DFT-PBEsol run on TaW₅Mo in Fmm2 (remark: without LO-TO splitting) finished: highest zone-center phonon = 244 cm-1
RPA@PBEsol run on Fe₂InSi in P4/mmm, moments aligned ferromagnetically (remark: doubtful: it includes the strain energy of another functional's geometry) finished: formation energy = 0.03 eV/atom
DFT-PBEsol run on Mg₂ZrTiPt₄Bi₄ in I4̄ finished: calculated band gap = 0.00 eV
r²SCAN+D3(BJ) run on TaCl₃Br in C2/m finished: volume = 25.9 Å³/atom
DFT-PBEsol run on SrTiN₂O₈ in C2/c finished: volume = 11.4 Å³/atom
PET-OMat-S (machine-learned potential) run on Cu₂NiAl₃ in P4/mmm finished: formation energy = -0.35 eV/atom
DFT-PBEsol run on MgSbTe₂I in C2/m finished: formation energy = -0.57 eV/atom
DFT-r2SCAN run on CaIrO3-type Al₂O₃, 3 GPa finished: electron effective mass = 0.38 m_e
rVV10 run on C14H8Se2 in P21/c, at 3 GPa finished: volume = 10.0 Å³/atom [experimental value: C14H8Se2 (P21/c) at ambient pressure: volume = 12.07 Å³/atom (298 K, diffraction)]
mBEEF run on Sr₂CuWO₆ in C2/m finished: magnetic moment = 0.10 μB/atom
DFT-PBEsol run on FePt₆Ag in P4/mmm finished: magnetic moment = 0.52 μB/atom
DFT-HSE06 run on ReNi₅Al in P4/mmm finished: transverse speed of sound in a polycrystal = 2.109 km/s, elastic Debye temperature = 308.5 K
DFT-HSE06 run on RbAlS2 in P42/m finished: volume = 39.2 Å³/atom
DFT-PBEsol run on In6GaAs6Sb in R3m finished: calculated band gap = 0.00 eV
SevenNet-0 (machine-learned potential) run on MnCo₂Pd₅ in Cmmm finished: volume = 14.3 Å³/atom
HSE06+D3 run on C16H10HgN4S4 in C2, at 3 GPa finished: lattice constant a = 22.38 Å, lattice constant b = 4.602 Å, lattice constant c = 7.777 Å, density = 2.590 g/cm³, mean distance to the nearest neighbour = 1.255 Å, shortest distance from S to its first shell of neighbours = 1.628 Å [experimental value: C16H10HgN4S4 (C2): a = 23.066, b = 5.003, c = 8.022 Å (single crystal, 105 K, single-crystal diffraction, on the paper's own axes)]